Calculations on Zn at the In position (Zn_In) (site 2 of 4) in trigonal In4 S1 Se2 Te1 [P3m1] (1 in every 16 substituted) with PBE+D3(BJ) yield an a of 4.047 Å, a lattice constant c of 16.63 Å, a mean dopant-site bond length (CN = 4) of 2.525 Å and a per-atom volume change ΔV/V0 of -1.965 %.
Calculations on IrCoSi4 [R-3m] with DFT (PBEsol) yield an a of 3.846 Å and a lattice constant c of 19.46 Å.
With DFT (PBE), we obtain for Ru at the Pd position (Ru_Pd) (next to 12 Pd) in trigonal Pd2 Pt1 [P-3m1] (1 in every 16 substituted) an a of 2.781 Å, a lattice constant c of 13.71 Å, a mean dopant-site bond length (CN = 12) of 2.758 Å and a per-atom volume change ΔV/V0 of -0.484 %.
With DFT (PBE), we obtain for monoclinic Mg2 O6 Si1 Ti1 [Cm] an a of 11.16 Å, a cell length b of 2.899 Å and a lattice constant c of 6.472 Å.
With DFT (PBEsol), we obtain for α-sodium azide (remark: doubtful) an a of 6.227 Å and a lattice constant c of 5.340 Å. As measured, it has a = 6.211, b = 3.658, c = 5.323 Å (on the paper's own axes).
With DFT (PBEsol), we obtain for Hg at the Al position (Hg_Al) (site 1 of 2) in monoclinic Al2 In5 P7 [Cm] (1 in every 6 substituted) an a of 7.078 Å, a cell length b of 4.086 Å, a lattice constant c of 23.41 Å, a mean dopant-site bond length (CN = 4) of 2.556 Å and a per-atom volume change ΔV/V0 of 0.694 %.
With DFT (PBE), we obtain for Co4GeSi3 [R3] an a of 6.322 Å and a lattice constant c of 7.803 Å.
Calculations on orthorhombic Ni1 Si2 Ti1 [Pmmn] with DFT (PBEsol) yield an a of 3.842 Å, a cell length b of 5.597 Å, a lattice constant c of 4.843 Å, a ρ of 5.190 g/cm^3, a mean NN distance of 2.370 Å and a shortest interatomic distance d_min of 2.294 Å.
With DFT (PBEsol), we obtain for monoclinic C2 In1 Zr1 [P2/m] an a of 5.648 Å, a cell length b of 3.389 Å, a lattice constant c of 8.246 Å, a ρ of 7.263 g/cm^3, a mean NN distance of 2.323 Å and a lattice angle β of the conventional cell of 91.63 degrees.
With DFT (PBE), we obtain for tetragonal Ag1 In1 Mg6 [P4/mmm] (remark: doubtful: the k-mesh, or the interpolation on it, may be too coarse) an a of 4.475 Å and a lattice constant c of 8.641 Å.
With DFT (PBE), we obtain for Cl substituting for Se (site 1 of 3) in Cd8S4Se3Te [Pm] (1 in 6) an a of 7.520 Å, a cell length b of 4.341 Å, a lattice constant c of 14.42 Å, a mean dopant-site bond length (CN = 4) of 2.858 Å and a per-atom volume change ΔV/V0 of 1.461 %.
Calculations on Ge at the Sb position (Ge_Sb) (next to 4 Ga) in rhombohedral Al2 Ga2 In1 Sb5 [R3m] (with 6.67% germanium) with DFT (PBE) yield an a of 4.434 Å, a lattice constant c of 54.29 Å, a mean dopant-site bond length (CN = 4) of 2.515 Å and a per-atom volume change ΔV/V0 of -1.769 %.
Calculations on monoclinic BaSeO3 (barium selenite) [P21/m] with DFT (PBEsol) yield an a of 4.645 Å, a cell length b of 5.642 Å, a lattice constant c of 6.792 Å, a ρ of 5.156 g/cm^3, a mean NN distance of 1.924 Å and a lattice angle β of the conventional cell of 107.0 degrees. In experiments on BaSeO3 (P21/m), a = 4.677, b = 5.645, c = 6.851 Å (single crystal, single-crystal X-ray diffraction, on the paper's own axes).
With DFT (PBE), we obtain for tetragonal Ba2 O6 Sc1 Ta1 [P4/mmm] an a of 4.132 Å and a lattice constant c of 8.402 Å.
Calculations on orthorhombic Hf1 Pt1 S2 Se2 [Imm2] with DFT (PBE) yield an a of 7.400 Å, a cell length b of 7.534 Å, a lattice constant c of 9.944 Å, a ρ of 7.136 g/cm^3, a mean NN distance of 2.484 Å and a shortest interatomic distance d_min of 2.449 Å.
Calculations on Co at the Cu position (Co_Cu) in rhombohedral CuGaTe2 (copper gallium telluride) [R-3m] (1 in every 7 substituted) with DFT (PBE) yield an a of 4.024 Å, a lattice constant c of 19.79 Å, a mean dopant-site bond length (CN = 6) of 2.620 Å and a per-atom volume change ΔV/V0 of -0.107 %.